DFT results

Zn3MgS3Se [Amm2, #38], (001) plane strained biaxially by -2%
functional: r²SCAN
lowest Γ-point phonon frequency excluding acoustic modes (imaginary reported as negative): 63.01 cm-1
direction-averaged optical dielectric constant: 5.210
static refractive index n(0) averaged over directions: 2.283

α-quartz GeO2 [P3121], +1.5% biaxial strain in the (0001) plane
functional: DFT-LDA
remark: without LO-TO splitting
maximum zone-center phonon frequency (no LO-TO splitting): 869 cm-1
measured: unstrained GeO2 (P3121): highest zone-centre phonon 960 cm⁻¹ (Raman)

GaGeP [P3m1], +4.5% shear strain between [0001] and [11-20]
functional: r²SCAN
lowest Γ-point phonon frequency excluding acoustic modes (imaginary reported as negative): 65.33 cm-1

SrAl2O4 [Pnma], at 10 GPa
functional: HSE
calculated energy band gap: 6.32 eV
measured: SrAl2O4 (P21) at ambient pressure: band gap 6.5 eV

Ge3Si3C2 [Pmm2, #25], under 3 GPa pressure
functional: GGA-PBEsol
remark: without LO-TO splitting
maximum zone-center phonon frequency (no LO-TO splitting): 629 cm-1

aluminium sulphide (Al2S3) [I4_1md, #109]
functional: GGA-PBEsol
lowest Γ-point phonon frequency excluding acoustic modes (imaginary reported as negative): 83.99 cm-1
κl,avg (300 K): 5.322 W m-1 K-1
κph(300 K) perpendicular to the c axis: 5.523 W m-1 K-1
phonon thermal conductivity along the c-axis at 300 K: 4.918 W m-1 K-1
average lattice thermal conductivity of the isotopically pure crystal at 300 K: 5.342 W m-1 K-1

gray arsenic [R-3m, #166], ε_[11-20] = -3%, uniaxial
functional: DFT-LDA
lowest Γ-point phonon frequency excluding acoustic modes (imaginary reported as negative): 141.6 cm-1

Ir2MoTi3 [Cmmm, #65]
functional: N12
average volume per atom: 14.7 Å3/atom

AsOF [P2_1, #4]
functional: HSE06+D3(BJ)
average volume per atom: 17.0 Å3/atom

Ag2TeI4 [I4/m, #87]
functional: r²SCAN
remark: doubtful
reciprocal of the direction-averaged inverse hole effective mass: 1.418 m0

Y2B [R-3m], on the lattice of Y2C
functional: rev-vdW-DF2
electronic density of states near the Fermi level (within about 0.2 eV): 1.643 states/eV per atom
average Fermi velocity: 1.982 10⁵ m/s

InAgAuCa [F-43m, #216]
functional: PET-OMAD-S (machine-learned potential)
E_f: -0.46 eV/atom

trigonal elemental selenium, (11-20) plane strained biaxially by +0.8%
functional: MACE-MPA-0+D3(BJ) (machine-learned potential)
average volume per atom: 28.9 Å3/atom
measured: unstrained Se (P3221): volume 27.10 Å³/atom (diffraction)

GeSi3 [P-4m2, #115], (001) plane strained biaxially by +1.5%
functional: optPBE-vdW
E(ε) − E(0): 4.420 meV atom⁻¹
mean in-plane stress σ∥ (positive = tensile): 2.200 GPa

Nb3Co2In3 [P-62m]
functional: r²SCAN
remark: without LO-TO splitting
maximum zone-center phonon frequency (no LO-TO splitting): 213 cm-1

Ga7NAs6 [I-4m2]
functional: HSE
remark: doubtful: it includes the strain energy of another functional's geometry
E_f: -0.33 eV/atom